PBE gives NiPt in R3̄m, No. 166 (-1% biaxial strain parallel to (0001)) a V/N of 13.4 Å^3/atom.

SevenNet-l3i5 (machine-learned potential) predicts that lanthanum lutetium oxide in P3m1, No. 156 has an elastic tensor component C11 of 191.7 GPa, an elastic tensor component C12 of 141.1 GPa, an elastic tensor component C13 of 76.13 GPa, an elastic tensor component C33 of 140.3 GPa and an elastic tensor component C44 of 56.10 GPa.

PBEsol gives NbMo₂ in P3̄m1, No. 164 a mean density of states in a window of roughly ±0.2 eV centred on EF of 0.536 states/eV per atom and a Fermi-surface average of vF of 7.585 10⁵ m/s.

PBE+D4 gives LiHgB₂C₂ in P3̄m1, No. 164 (under 8 GPa pressure) a mean density of states in a window of roughly ±0.2 eV centred on EF of 0.241 states/eV per atom.

GFN1-xTB (tight binding) predicts that wurtzite copper(I) chloride in P6₃mc, No. 186 has a lowest q = 0 optical phonon frequency ν_opt (minus sign if imaginary) of 50.83 cm^-1.

r2SCAN gives CuGaW₂O₈ in C2/c, No. 15 a conduction-band effective mass of 1.82 m_0.

LDA predicts that WSi₃C₄ in P3m1, No. 156 has a mean density of states in a window of roughly ±0.2 eV centred on EF of 0.222 states/eV per atom.

PBEsol predicts that BaCaSn₂O₆ in P4/mmm, No. 123 has a V/N of 13.6 Å^3/atom.

PBE gives PbSiGe₆ in Amm2, No. 38 (remark: doubtful: the k-mesh, or the interpolation on it, may be too coarse) a mean density of states in a window of roughly ±0.2 eV centred on EF of 0.083 states/eV per atom.

r2SCAN+rVV10 gives ReSTe in P-6m2 a mean density of states in a window of roughly ±0.2 eV centred on EF of 0.613 states/eV per atom, a spin polarization near the Fermi level of 19.11 % and a largest on-site spin moment of 0.756 μB.

MACE-MPA-0+D3(BJ) (machine-learned potential) gives BaAl₂SnO₆ in I4̄2m, No. 121 a V/N of 11.2 Å^3/atom.

PET-OMAD-S+D3(BJ) (machine-learned potential) predicts that Sc5AlN6 in C2/m (+0.75% uniaxial strain along [100]) has a strain energy of 0.720 meV/atom and a uniaxial stress (tension positive) of 2.990 GPa.

GFN1-xTB (tight binding) predicts that α-bismuth selenide (ε_biax = +1.6% in the (0001) plane, all other strains zero) has a lowest q = 0 optical phonon frequency ν_opt (minus sign if imaginary) of 40.15 cm^-1.

PBE predicts that CdZn₃S₄ in P3m1, No. 156 has an elastic tensor component C33 of 125.1 GPa and an elastic tensor component C44 of 22.66 GPa.

rigid-ion Morse (force field) predicts that α-quartz silica (+1.6% biaxial strain parallel to (0001)) has a V/N of 13.1 Å^3/atom. Measurements on unstrained SiO2 (P3221) find a volume of 12.58 Å³/atom (298 K, diffraction).

WC gives Sr₃ZrTi₂O₉ in P3̄m1, No. 164 (+1.5% [112̄0]/[0001] shear strain) a conduction-band effective mass of 0.56 m_0.

LDA gives AgWP₂Se₆ in C2, No. 5 a V/N of 22.8 Å^3/atom.

r2SCAN gives copper antimony disulfide in P3m1, No. 156 a calculated electronic band gap of 0.00 eV. Experiment gives CuSbS2 (Pnma) a band gap of 1.5 eV (approximate).

r2SCAN gives Y₃Sc₂Ga₃N₈ in Cm, No. 8 a ρ_calc of 5.511 g/cm3, a ⟨dNN⟩ of 2.049 Å, a unit-cell parameter a of 22.43 Å, a lattice parameter b of 3.300 Å, a lattice parameter c of 5.521 Å and a conventional unit cell angle β of 91.76 deg.

r2SCAN predicts that wurtzite indium phosphide in P6₃mc, No. 186 has a ρ_calc of 4.706 g/cm3, a ⟨dNN⟩ of 2.554 Å, a unit-cell parameter a of 4.167 Å, a lattice parameter c of 6.843 Å and an average nearest-neighbor distance at the 4-coordinate P site of 2.556 Å. In experiments on InP (F-43m), the density is 4.81 g/cm³. In experiments on InP (P63mc), a = 4.142, c = 6.801 Å (nanostructure, X-ray diffraction).

PBE predicts that Sr₂ZrTaO₆ in P4/mmm, No. 123 (in the unit cell of Sr₂ZrVO₆) has a mean density of states in a window of roughly ±0.2 eV centred on EF of 0.159 states/eV per atom.

PBE gives berthierite (FeSb₂S₄) in Pnma, No. 62 (remark: doubtful) a calculated Eg (direct) of 0.606 eV.

PBEsol predicts that AgFeF₄ in Cmmm, No. 65 (under uniaxial strain of -1% in the [100] direction) has a largest on-site spin moment of 3.959 μB, a strain energy of 0.631 meV/atom and a uniaxial stress (tension positive) of -1.105 GPa.

r2SCAN gives ScCu₃Se₃ in R3̄, No. 148 (under 5 GPa pressure) a V/N of 17.4 Å^3/atom.